- rhombohedral intermetallic AgIn [R-3m]: optB88-vdW DOS within ~0.4 eV of EF 0.359 states/eV per atom
- InAlP2 [P-4m2], +0.8% uniaxial strain along [001]: GW (G0W0@PBE) calculated energy band gap 2.2 eV [lab value: In0.5Al0.5P (zincblende random alloy, F-43m): smallest direct gap 2.6 eV (film, low-temperature optical absorption)]
- orthorhombic intermetallic HfZr2TaMo2 [Imm2], (001) in-plane biaxial strain of -1.5%: DFT-PBEsol a-axis length 5.149 Å, b-axis lattice constant 5.646 Å, unit cell dimension c 7.738 Å, D_calc 10.83 g/cm^3, mean nearest-neighbor separation 2.795 Å, minimum first-shell distance around Zr 2.718 Å
- Pt [Fm-3m]: EAM (force field) G_VRH 42.99 GPa, Young's modulus (Voigt–Reuss–Hill average) 121.6 GPa, C11 264.8 GPa, C12 222.5 GPa, C44 68.95 GPa, VRH Poisson's ratio 0.414 [lab value: shear modulus 64 GPa (fcc), Young's modulus 170 GPa (polycrystal, wire), C11 348.7 GPa (single crystal, 300 K, inelastic X-ray scattering), C12 250.7 GPa (fcc, 298 K), C44 76.5 GPa (fcc), Poisson's ratio 0.39 (298 K)]